First-principles data

W5Te8 in C2/m, No. 12, uniaxial strain ε = +0.75% along [001] by r2SCAN -> lattice constant a 12.56 Å, lattice constant b 7.759 Å, lattice constant c 8.980 Å, density 10.23 g/cm³, mean distance to the nearest neighbour 2.687 Å, shortest distance from W to its first shell of neighbours 2.650 Å
Mn2S3 in R-3c, No. 167, -0.5% equibiaxial strain in (0001) by PBEsol -> lattice constant a 5.655 Å, lattice constant c 15.60 Å, density 4.752 g/cm³, mean distance to the nearest neighbour 2.265 Å, shortest distance from Mn to its first shell of neighbours 2.265 Å, longest distance from Mn to its first shell of neighbours 2.301 Å
Hf5Pd in Cmmm, No. 65, uniaxial strain ε = +1% along [100] by r2SCAN -> lattice constant a 4.952 Å, lattice constant b 15.15 Å, lattice constant c 3.313 Å, density 13.35 g/cm³, mean distance to the nearest neighbour 2.894 Å, shortest distance from Pd to its first shell of neighbours 2.780 Å
C4H8Cl2N8Zn in P21/c, at 3 GPa by r2SCAN+D3(BJ) -> lattice constant a 4.770 Å, lattice constant b 13.37 Å, lattice constant c 14.42 Å, density 2.199 g/cm³, mean distance to the nearest neighbour 1.233 Å, shortest distance from Cl to its first shell of neighbours 2.212 Å [experiment: C4H8Cl2N8Zn (P21/c): a = 4.931, b = 14.616, c = 15.503 Å (single crystal, 293 K, single-crystal X-ray diffraction, on the paper's own axes)]
Ta5Ru in C2/m, No. 12, -1% equibiaxial strain in (001) by r2SCAN -> lattice constant a 10.23 Å, lattice constant b 3.215 Å, lattice constant c 6.558 Å, density 16.36 g/cm³, mean distance to the nearest neighbour 2.774 Å, shortest distance from Ta to its first shell of neighbours 2.763 Å
RuPtPdSi3 in P4mm, No. 99 by PBEsol -> lattice constant a 2.992 Å, lattice constant c 9.069 Å, density 9.960 g/cm³, mean distance to the nearest neighbour 2.578 Å
RhCo3Ni2 in Amm2, No. 38, +1.2% equibiaxial strain in (001) by PBEsol -> lattice constant a 4.086 Å, lattice constant b 7.637 Å, lattice constant c 4.302 Å, density 9.825 g/cm³, mean distance to the nearest neighbour 2.475 Å, shortest distance from Ni to its first shell of neighbours 2.459 Å
ZrTi6Sn4 in R-3m, No. 166, -2% equibiaxial strain in (0001) by r2SCAN -> lattice constant a 5.591 Å, lattice constant c 22.77 Å, density 6.894 g/cm³, mean distance to the nearest neighbour 2.794 Å, shortest distance from Ti to its first shell of neighbours 2.738 Å, longest distance from Ti to its first shell of neighbours 3.200 Å
WIrCo2 in Cmcm, +0.8% biaxial strain in the (010) plane by PBEsol -> lattice constant a 5.334 Å, lattice constant b 8.893 Å, lattice constant c 4.184 Å, density 16.53 g/cm³, mean distance to the nearest neighbour 2.522 Å, shortest distance from W to its first shell of neighbours 2.521 Å
Ru2Ni6Si3Ge in Pm, No. 6, +1% equibiaxial strain in (100) by r2SCAN -> lattice constant a 5.505 Å, lattice constant b 3.649 Å, lattice constant c 7.025 Å, density 8.370 g/cm³, mean distance to the nearest neighbour 2.307 Å, shortest distance from Si to its first shell of neighbours 2.246 Å
Ca5Ga2P4 in Cmce, at 2 GPa by r2SCAN -> lattice constant a 5.565 Å, lattice constant b 12.70 Å, lattice constant c 16.12 Å, density 2.703 g/cm³, mean distance to the nearest neighbour 2.579 Å, shortest distance from P to its first shell of neighbours 2.422 Å
orthorhombic Ag3Sn, +2% equibiaxial strain in (100) by r2SCAN -> lattice constant a 4.715 Å, lattice constant b 6.165 Å, lattice constant c 5.275 Å, density 9.580 g/cm³, mean distance to the nearest neighbour 2.933 Å, shortest distance from Sn to its first shell of neighbours 2.951 Å [experiment: Ag3Sn (Pmmn): a = 4.78, b = 5.968, c = 5.184 Å (diffraction, on the paper's own axes); unstrained Ag3Sn (Cu3Ti type (oP8), Pmmn): density 9.93 g/cm³]
Hg2Cd2S2TeSe in Cm, No. 8, R3m configuration by r2SCAN -> lattice constant a 7.514 Å, lattice constant b 4.339 Å, lattice constant c 14.43 Å, density 6.426 g/cm³, mean distance to the nearest neighbour 2.607 Å
SnReSe4 in P2/m, No. 10 by r2SCAN+rVV10 -> lattice constant a 5.684 Å, lattice constant b 3.701 Å, lattice constant c 6.743 Å, density 7.270 g/cm³, mean distance to the nearest neighbour 2.562 Å, β of the conventional cell 91.36 °
double perovskite Ba2CuOsO6, -3% equibiaxial strain in (001) by PBEsol -> lattice constant a 5.418 Å, lattice constant c 8.974 Å, density 7.873 g/cm³, mean distance to the nearest neighbour 2.080 Å, shortest distance from O to its first shell of neighbours 1.902 Å, longest distance from O to its first shell of neighbours 1.980 Å
Ba2Pt4In3Ga in P-4m2, No. 115 by PBEsol -> lattice constant a 4.707 Å, lattice constant c 10.46 Å, density 10.53 g/cm³, mean distance to the nearest neighbour 2.830 Å
rock-salt NaCl in Fm-3m, No. 225 by PBEsol -> lattice constant a 5.611 Å, density 2.198 g/cm³, mean distance to the nearest neighbour 2.805 Å, shortest distance from Na to its first shell of neighbours 2.805 Å, longest distance from Na to its first shell of neighbours 2.805 Å [experiment: a = 5.627 Å, density 2.165 g/cm³ (halite, 298 K)]
Mo5Ni in C2/m, No. 12 by r2SCAN -> lattice constant a 9.087 Å, lattice constant b 2.601 Å, lattice constant c 8.613 Å, density 9.940 g/cm³, mean distance to the nearest neighbour 2.601 Å, β of the conventional cell 117.9 °
chalcopyrite CdSiAs2 in I-42d, at 2 GPa by HSE06 -> lattice constant a 5.865 Å, lattice constant c 10.83 Å, density 5.176 g/cm³, mean distance to the nearest neighbour 2.413 Å, shortest distance from As to its first shell of neighbours 2.343 Å, longest distance from As to its first shell of neighbours 2.625 Å [experiment: CdSiAs2 (I-42d) at ambient pressure: a = 5.885, c = 10.881 Å (experimental value quoted from earlier work); CdSiAs2 (chalcopyrite, I-42d) at ambient pressure: density 5.12 g/cm³ (298 K, X-ray)]
FeCo2NiPd in P-1, No. 2, 80% unlike-species pairs, P-1 ordering by PBEsol -> lattice constant a 4.360 Å, lattice constant b 5.052 Å, lattice constant c 5.693 Å, density 9.804 g/cm³, mean distance to the nearest neighbour 2.454 Å
C3H5NS2 in P-1 by HSE06+D3 -> lattice constant a 5.502 Å, lattice constant b 6.500 Å, lattice constant c 7.734 Å, density 1.571 g/cm³, mean distance to the nearest neighbour 1.210 Å, shortest distance from S to its first shell of neighbours 1.667 Å [experiment: a = 5.484, b = 6.5, c = 7.676 Å (single crystal, 150 K, single-crystal diffraction, on the paper's own axes)]
MnFeCo6 in Cmmm by PBEsol (remark: doubtful) -> lattice constant a 4.909 Å, lattice constant b 13.78 Å, lattice constant c 2.447 Å, density 9.317 g/cm³, mean distance to the nearest neighbour 2.440 Å
Pt3Au in Pm-3m, No. 221 by PBEsol -> lattice constant a 3.956 Å, density 20.99 g/cm³, mean distance to the nearest neighbour 2.797 Å
VHfNbS6 in R3, No. 146 by rev-vdW-DF2 -> lattice constant a 5.915 Å, lattice constant c 17.28 Å, density 4.899 g/cm³, mean distance to the nearest neighbour 2.430 Å
D0a TaNi3, uniaxial strain ε = -2% along [100] by r2SCAN -> lattice constant a 4.127 Å, lattice constant b 5.084 Å, lattice constant c 4.544 Å, density 12.44 g/cm³, mean distance to the nearest neighbour 2.515 Å, shortest distance from Ni to its first shell of neighbours 2.505 Å [experiment: TaNi3 (Pmmn): a = 4.24, b = 5.1, c = 4.52 Å (diffraction, on the paper's own axes)]
C4H4TlI3N2 in P-1, No. 2 by r2SCAN+D3(BJ) -> lattice constant a 7.412 Å, lattice constant b 9.523 Å, lattice constant c 9.615 Å, density 3.803 g/cm³, mean distance to the nearest neighbour 1.571 Å, shortest distance from N to its first shell of neighbours 1.330 Å
CeCoSb2 in P4/nmm, No. 129 by PBEsol -> lattice constant a 4.315 Å, lattice constant c 9.361 Å, density 8.434 g/cm³, mean distance to the nearest neighbour 2.803 Å, shortest distance from Co to its first shell of neighbours 2.548 Å, longest distance from Co to its first shell of neighbours 2.548 Å
Ga7P5Sb2 in R3m, No. 160, +1.5% equibiaxial strain in (10-10) by PBEsol -> lattice constant a 3.965 Å, lattice constant c 69.47 Å, density 4.613 g/cm³, mean distance to the nearest neighbour 2.405 Å, shortest distance from P to its first shell of neighbours 2.359 Å, longest distance from P to its first shell of neighbours 2.429 Å
SrMnTeO6 in P312 by PBEsol -> lattice constant a 5.078 Å, lattice constant c 5.386 Å, density 5.056 g/cm³, mean distance to the nearest neighbour 1.970 Å
Mn6Fe3Co2Ni in Cm, +1.5% biaxial strain in the (001) plane by r2SCAN -> lattice constant a 9.037 Å, lattice constant b 7.412 Å, lattice constant c 8.489 Å, density 9.032 g/cm³, mean distance to the nearest neighbour 2.386 Å, shortest distance from Ni to its first shell of neighbours 2.418 Å
Ba4BiO6 in R-3c by r2SCAN -> lattice constant a 10.60 Å, lattice constant c 12.97 Å, density 6.750 g/cm³, mean distance to the nearest neighbour 2.448 Å
Sb2S2Se in R-3m, No. 166 by HSE06+D3 -> lattice constant a 3.907 Å, lattice constant c 28.75 Å, density 5.067 g/cm³, mean distance to the nearest neighbour 2.712 Å